First-principles data

- Hf5In in P-62m: PET-OMat-S (machine-learned potential) (remark: without LO-TO splitting) highest Γ-point phonon frequency 149 cm^-1
- lanthanum aluminum silicide LaAl2Si2 in P-3m1, no. 164: DFT-r2SCAN (remark: without LO-TO splitting) highest Γ-point phonon frequency 369 cm^-1
- ordered ZnS0.75Se0.25 in P-4m2, no. 115, 16 GPa: DFT-r2SCAN (remark: without LO-TO splitting) highest Γ-point phonon frequency 392 cm^-1
- HgPb2ZnTe4 in C2/m: DFT-PBEsol (remark: without LO-TO splitting) highest Γ-point phonon frequency 122 cm^-1
- rock-salt TiN in Fm-3m, +2% biaxial strain in the (111) plane: PET-MAD-S 1.6 (machine-learned potential) (remark: without LO-TO splitting) highest Γ-point phonon frequency 513 cm^-1
- CaMg2In2N4 in Cm: PET-MAD-S 1.6 (machine-learned potential) (remark: without LO-TO splitting) highest Γ-point phonon frequency 661 cm^-1
- NiAs-type aluminum arsenide in P63/mmc, no. 194: DFT-HSE06 (remark: without LO-TO splitting) highest Γ-point phonon frequency 414 cm^-1 [lab value: AlAs (zinc blende, F-43m): highest zone-centre phonon 363 cm⁻¹ (Raman)]
- NaAsSe2 in R3m, no. 160: PET-OMAD-S (machine-learned potential) (remark: without LO-TO splitting) highest Γ-point phonon frequency 227 cm^-1
- MgY3O in Pmmm: SevenNet-l3i5 (machine-learned potential) (remark: without LO-TO splitting) highest Γ-point phonon frequency 345 cm^-1
- B1 cadmium selenide, +2% equibiaxial strain in (001), other strain components zero: PET-OMat-S (machine-learned potential) (remark: without LO-TO splitting) highest Γ-point phonon frequency 82 cm^-1 [lab value: unstrained CdSe (phase not stated): zone-centre TO phonon 171 cm⁻¹ (77 K, A1, Raman scattering)]
- TaMo7 in Im-3m: DFT-PBEsol (remark: without LO-TO splitting) highest Γ-point phonon frequency 267 cm^-1
- rubidium lithium zinc fluoride RbLiZnF6 in P312, no. 149, -0.75% strain applied along the [0001] axis: DFT-PBEsol (remark: without LO-TO splitting) highest Γ-point phonon frequency 465 cm^-1
- Hf3SSe2Te3 in P3m1, -3% biaxial strain in the (0001) plane: r²SCAN+D3(BJ) (remark: without LO-TO splitting) highest Γ-point phonon frequency 301 cm^-1
- Sc2CF2 in R-3m, no. 166, (0001) in-plane biaxial strain of +2.25%: rVV10 (remark: without LO-TO splitting) highest Γ-point phonon frequency 622 cm^-1
- LaAuZn2Sn in I4mm: SevenNet-l3i5 (machine-learned potential) (remark: without LO-TO splitting) highest Γ-point phonon frequency 166 cm^-1
- WTa2 in P-1: DFT-r2SCAN (remark: without LO-TO splitting) highest Γ-point phonon frequency 184 cm^-1